We ran PBEsol on rhombohedral ordered GaTe$_{0.5}$S$_{0.5}$ (No. 166) (remark: without LO-TO splitting) and found that its highest Γ-point phonon frequency is 164 cm-1.

We ran LDA on trigonal zirconium ditelluride (No. 164) (+1% biaxial strain in the (0001) plane) (remark: without LO-TO splitting) and found that its highest Γ-point phonon frequency is 220 cm-1.

In the lab, unstrained InSe (P63/mmc) shows a highest zone-centre phonon of 226.7 cm⁻¹ (single crystal, Raman). We ran LDA on β-indium monoselenide (-3% biaxial strain in the (0001) plane) (remark: without LO-TO splitting) and found that its highest Γ-point phonon frequency is 241 cm-1.

We ran optB88-vdW on cubic IrSi$_{2}$ (No. 225) (remark: without LO-TO splitting) and found that its highest Γ-point phonon frequency is 298 cm-1.

We ran MACE-MPA-0 (machine-learned potential) on trigonal V$_{5}$Ta$_{5}$N$_{12}$ (No. 150) (remark: without LO-TO splitting) and found that its highest Γ-point phonon frequency is 609 cm-1.

When marcasite-type iron diselenide (No. 58) (+1% biaxial strain in the (010) plane) is calculated with SevenNet-l3i5 (machine-learned potential) (remark: without LO-TO splitting), the highest Γ-point phonon frequency is 307 cm-1.

In experiments on HfSiO4 (I41/amd), the highest zone-centre phonon is 1018 cm⁻¹ (Raman spectroscopy). When HfSiO4 (F-43m) is calculated with PBEsol (remark: without LO-TO splitting), the highest Γ-point phonon frequency is 1071 cm-1.

When orthorhombic Bi$_{2}$La (No. 65) is calculated with MACE-MPA-0 (machine-learned potential) (remark: without LO-TO splitting), the highest Γ-point phonon frequency is 105 cm-1.

When SrSn2As2 (R-3m) (+1.6% biaxial strain in the (0001) plane, other dimensions held) is calculated with PBEsol (remark: without LO-TO splitting), the highest Γ-point phonon frequency is 180 cm-1.

When orthorhombic ordered Sn$_{0.5}$Ge$_{0.5}$O$_{2}$ (No. 65) is calculated with PET-OMat-S (machine-learned potential) (remark: without LO-TO splitting), the highest Γ-point phonon frequency is 738 cm-1.

When LiZnPS4 (I-4) is calculated with PBEsol (remark: without LO-TO splitting), the highest Γ-point phonon frequency is 545 cm-1.

We ran LDA on trigonal ordered Ge$_{0.75}$Si$_{0.25}$ (No. 156) (-1.5% uniaxial strain along [0001], other dimensions held) (remark: without LO-TO splitting) and found that its highest Γ-point phonon frequency is 410 cm-1.

We ran PBEsol+D3(BJ) on rhombohedral ZnGaScO$_{4}$ (No. 160) (on the lattice of InGaZnO4) (remark: without LO-TO splitting) and found that its highest Γ-point phonon frequency is 627 cm-1.

We ran rigid-ion Morse (force field) on tetragonal titanium orthosilicate (No. 113) (remark: without LO-TO splitting) and found that its highest Γ-point phonon frequency is 962 cm-1.

We ran PBE on trigonal ordered Mg$_{0.5}$Zn$_{0.5}$Se (No. 156) (+2.25% uniaxial strain along [11-20]) (remark: without LO-TO splitting) and found that its highest Γ-point phonon frequency is 281 cm-1.

We ran PBE on rhombohedral ordered Sn$_{1.5}$Ge$_{1.5}$P$_{4}$ (No. 146) (remark: without LO-TO splitting) and found that its highest Γ-point phonon frequency is 340 cm-1.

We ran PBE on orthorhombic GaInNAs (No. 24) (remark: without LO-TO splitting) and found that its highest Γ-point phonon frequency is 482 cm-1.

We ran GFN1-xTB (tight binding) on trigonal MoSi$_{4}$C$_{5}$ (No. 156) (remark: without LO-TO splitting) and found that its highest Γ-point phonon frequency is 776 cm-1.

We ran PET-OMat-S (machine-learned potential) on a sheet of ordered WSe$_{0.5}$Te$_{1.5}$ (remark: without LO-TO splitting) and found that its highest Γ-point phonon frequency is 260 cm-1.

We ran PBEsol on HfCoSi (F-43m) (remark: without LO-TO splitting) and found that its highest Γ-point phonon frequency is 271 cm-1.

When trigonal ordered Mg$_{0.25}$Cd$_{0.25}$Zn$_{0.5}$S (No. 156) is calculated with PET-OMAD-S (machine-learned potential) (remark: without LO-TO splitting), the highest Γ-point phonon frequency is 384 cm-1.

When cubic PbInNa$_{2}$ (No. 216) is calculated with PBEsol (remark: without LO-TO splitting), the highest Γ-point phonon frequency is 153 cm-1.

We ran PBEsol on orthorhombic MnNbC (No. 30) (remark: without LO-TO splitting) and found that its highest Γ-point phonon frequency is 820 cm-1.

When SnP3 (R-3m) (at 4 GPa) is calculated with PET-MAD-S 1.6 (machine-learned potential) (remark: without LO-TO splitting), the highest Γ-point phonon frequency is 394 cm-1.